Computed values

With DFT (LDA), we obtain for Si3H (space group P-3m1) a volume of 17 Å³ per atom. Calculations on Zn5HgS6 (space group #156) with Stillinger-Weber (force field) yield a shear modulus (Hill average) of 22.68 GPa, a Young's modulus (Hill average) of 62.01 GPa, an elastic constant C11 of 106.0 GPa, an elastic constant C12 of 59.22 GPa, an elastic constant C13 of 62.81 GPa and an elastic constant C33 of 120.0 GPa. With DFT (LDA), we obtain for CdCuO2 (space group #123) a formation energy of -0.9 eV per atom. Calculations on LaScCr2O6 (space group #146) (under 5 GPa pressure) with LDA+U (remark: doubtful) yield a mean electron effective mass of 2.39 electron masses. Calculations on MoSeTe (space group #164) (+1.5% (0001) biaxial strain) with rev-vdW-DF2 yield a volume of 24 Å³ per atom. Calculations on In2SSe2 (space group #164) (-2% (0001) biaxial strain) with DFT (LDA) yield an energy relative to the unstrained cell of 6.932 meV/atom and a mean in-plane stress, positive in tension of -2.513 GPa. Calculations on a sheet of ZrSnS2Se2 (-3% biaxial strain in its plane) with DFT-HSE06 yield a calculated band gap of 0.2 eV. Calculations on Ti2CrN3 (space group #164) (+6.75% shear, axes [1-100] and [0001]) with DFT-PBEsol yield a density of states within about 0.2 eV of the Fermi level of 0.469 states/eV per atom, a spin polarisation near the Fermi level of 11.90 %, a largest spin moment on one atom of 2.056 μB, an energy relative to the unstrained cell of 25.99 meV/atom and a shear stress of 13.32 GPa. With DFT (LDA), we obtain for rutile-type zirconium dioxide (space group #136) (remark: without LO-TO splitting) a highest zone-center phonon frequency of 786 cm⁻¹. Experimentally, ZrO2 (monoclinic, P21/c) has a highest zone-centre phonon of 753 cm⁻¹ (powder, Raman spectroscopy). Calculations on TiNbGe4 (space group #22) (under 5 GPa pressure) with DFT-PBE yield a volume of 16 Å³ per atom. Calculations on rock-salt lead telluride with revPBE yield a formation energy of -0.4 eV per atom. In experiments on it, the formation enthalpy is -70.7 kJ/mol (298 K). With DFT-PBEsol, we obtain for CoCdSb2S2 (space group #6) (-3% (001) biaxial strain) a density of states within about 0.2 eV of the Fermi level of 0.274 states/eV per atom. Calculations on CdHgSeTe (space group #160) (uniaxially strained by +1% along [0001]) with DFT (LDA) yield a volume of 31 Å³ per atom. With vdW-DF, we obtain for Zn4Ga2O7 (space group #194) (uniaxially strained by +1.5% along [11-20]) a hole mass (harmonic mean over directions) of 1.306 m_e. With DFT-PBEsol, we obtain for RuNiAl2 (space group P4/mmm) (+3% biaxial strain in the (001) plane, other dimensions held) a density of states within about 0.2 eV of the Fermi level of 0.348 states/eV per atom, a mean Fermi velocity of 5.326 10⁵ m/s, an energy relative to the unstrained cell of 28.34 meV/atom and a mean in-plane stress, positive in tension of 11.38 GPa. Calculations on ReMoO6 (space group P6/mmm) (+3% biaxial strain in the (10-10) plane, other dimensions held) with DFT-PBEsol yield a mean distance to the nearest neighbour of 1.909 Å, a shortest distance from Re to its first shell of neighbours of 1.899 Å and a longest distance from Re to its first shell of neighbours of 1.940 Å. Calculations on MnFePd2 (space group I-4m2) with DFT-PBE (remark: doubtful) yield a lattice constant c of 8.088 Å. With DFT-PBE, we obtain for InAlAsSb (space group #160) (at the lattice parameters of GaAlAsSb) a mean distance to the nearest neighbour of 2.549 Å and a mean distance from the In site to its 4 nearest neighbours of 2.668 Å. Calculations on Mg5S2Se2Te (space group I4mm) with DFT-PBE yield a calculated smallest direct gap of 1.831 eV. With DFT-r2SCAN, we obtain for ordered Si0.375Ge0.625 (space group #8) (+1.5% biaxial (001) strain at constant perpendicular cell length) an energy relative to the unstrained cell of 5.587 meV/atom and a mean in-plane stress, positive in tension of 2.841 GPa. Calculations on CaLa2TiO6 (space group P21/c) (-0.75% uniaxial strain along [010]) with DFT-PBEsol (remark: doubtful) yield a hole mass (harmonic mean over directions) of 3.323 m_e. Calculations on WZrSSe3 (space group #156) (at the lattice parameters of WMoSSe3) with PBE+D3(BJ) yield a mean distance to the nearest neighbour of 2.544 Å and a mean distance from the Zr site to its 6 nearest neighbours of 2.634 Å. With PW91, we obtain for CaMgS2 (space group R-3m) a formation energy of -1.8 eV per atom. With LDA+SOC, we obtain for VIrSi2 (space group #26) (at the lattice parameters of TiIrSi2) a calculated band gap of 0.0 eV.